Computed values

## ordered SnS1.25Se0.75 [Cm, monoclinic], biaxially strained by -3% in the (100) plane
PBEsol results
remark: doubtful: the gap is so narrow that the bands may be crossed or inverted
calculated VBM–CBM gap: 0.09 eV
experiment: unstrained SnS1.25Se0.75 (alloy, P-3m1): optical gap = 1.71 eV (300 K, piezoreflectance)